Simulation summary

- hexagonal BiBO3 (P6322): r2SCAN+rVV10 E_form -2.00 eV per atom
- Cs2NaEuF6 (Fm-3m), (100) surface: r2SCAN+rVV10 surface energy per unit area 0.47 J/m²
- triclinic NaSc2O2(PO4) (P-1), NM calculation: r2SCAN+rVV10 E_form -3.18 eV per atom
- hexagonal InCrBr7 (P63/mmc): r2SCAN+U+rVV10 mass per unit volume 4.24 g/cm3, energy above the convex hull of competing phases 330 meV atom⁻¹, DOS at the Fermi level 0.42 per eV per atom
- KSr3AlTiRu2O12 (Fd-3m): DFT-r2SCAN rigidity modulus 113 GPa, Young's modulus of elasticity 281 GPa
- triclinic Mn2CoZn (P1): DFT-r2SCAN average volume per atom 13.2 A^3/atom
- orthorhombic TaGe9 (Cmcm): DFT-r2SCAN E_form 0.11 eV per atom
- CuGa2 (Fm-3m): DFT-r2SCAN net magnetic moment μ 0.00 μB/atom
- orthorhombic Sr2CaH6 (Pnma): DFT-r2SCAN average volume per atom 13.8 A^3/atom
- CrIr2O7 (P21/c): r2SCAN+rVV10 average volume per atom 10.6 A^3/atom
- Ni2FeSbO6 (R3): DFT-HSE06 calculated lowest direct bandgap 3.53 eV, mass per unit volume 6.20 g/cm3, energy above the convex hull of competing phases 34 meV atom⁻¹
- half-Heusler ScNiSb: DFT-r2SCAN B0 113 GPa
- monoclinic Rh2Si3Bi (Pm): DFT-r2SCAN average volume per atom 18.1 A^3/atom
- monoclinic RbFeSiO4 (Cm): DFT-r2SCAN net magnetic moment μ 0.00 μB/atom
- orthorhombic Fe2GeO5 (Pmc21): DFT-HSE06 calculated lowest direct bandgap 4.08 eV, mass per unit volume 3.49 g/cm3, energy above the convex hull of competing phases 74 meV atom⁻¹
- monoclinic Sr2CoSe4 (Pc): DFT-r2SCAN average volume per atom 25.5 A^3/atom
- tetragonal InS (P41212): r2SCAN+rVV10 average volume per atom 22.4 A^3/atom; vs observed: InS (Pnnm): volume 23.29 Å³/atom (diffraction)
- monoclinic Sr2HfS4(010) surface (P21/c): r2SCAN+rVV10 (remark: perhaps lowered by a distortion) surface energy per unit area 0.64 J/m²
- 3C-SiC (F-43m): diffusion Monte Carlo on cohesion (with LDA's fixed nodes, against r2SCAN) change in cohesive energy on going from DFT to diffusion QMC 0.04 eV per atom
- orthorhombic FeCr3O8(100) surface (Cmmm): DFT-r2SCAN WF 6.38 eV
- ZrTcO4 (I41md): DFT-r2SCAN largest altermagnetic splitting between spin-up and spin-down bands 0.52 eV, mean altermagnetic spin-splitting energy ⟨ΔE⟩ 0.119 eV, energy of the lowest non-altermagnetic order relative to the lowest altermagnetic order 16.7 meV per magnetic atom
- monoclinic Ni2FeF7 (P21/c): r2SCAN+U maximum local magnetic moment 4.07 Bohr magnetons, magnetization 0.00 T, magnetic energy difference ΔE = E_other − EFM (lowest-energy other order) -55 meV per magnetic atom
- orthorhombic ZnCoO2 (Pmn21): r2SCAN+U maximum local magnetic moment 2.47 Bohr magnetons, magnetization 0.00 T, magnetic energy difference ΔE = E_other − EFM (lowest-energy other order) -28 meV per magnetic atom
- orthorhombic GeO2 (Pnma): evGW0 from r2SCAN lowest direct quasiparticle bandgap at the evGW₀ level 5.23 eV; vs observed: GeO2 (rutile, P42/mnm): band gap 4.68 eV
- orthorhombic SrCdHf2O6 (Pmc21): DFT-r2SCAN B0 174 GPa
- B2 PdAl: DFT-r2SCAN mass per unit volume 7.80 g/cm3, crystal binding energy relative to isolated atoms 4.74 eV per atom, DOS at the Fermi level 0.297 per eV per atom; vs observed: density 7.812 g/cm³ (cubic, phase stable above 1128 K, X-ray)
- chalcopyrite ZnSiAs2 (I-42d): derived from VASP (r2SCAN) and from the RPA on formation and cohesion (on r2SCAN's orbitals) discrepancy in energy of formation between the random-phase approximation and the exchange-correlation functional 0.01 eV per atom
- Nb3Cr2In (P-1): DFT-r2SCAN maximum local magnetic moment 2.62 Bohr magnetons, magnetization 0.00 T, magnitude of the spin polarisation of the Fermi-level density of states 0.00 %
- CoRhBi (I-4m2): r2SCAN+rVV10 rigidity modulus 19 GPa, Young's modulus of elasticity 54 GPa
- rhombohedral ZnGaPS (R3m): DFT-HSE06 calculated lowest direct bandgap 2.85 eV, bandgap calculated with spin–orbit coupling (SOC) 2.75 eV
- monoclinic LiScMn3Si8B48 (Pm), double counting: fixed, kelvin: 600: r2SCAN+DMFT at 600 K with a fixed double counting, paramagnetic DMFT-calculated electronic gap of the paramagnet 0.0 eV, maximum single-axis long-lived local moment of the paramagnetic phase from DMFT 3.81 Bohr magnetons, maximum root-mean-square z component of the instantaneous local moment in DMFT 3.90 Bohr magnetons
- orthorhombic CuGe2O5 (Pnnm): DFT-r2SCAN E_form -1.43 eV per atom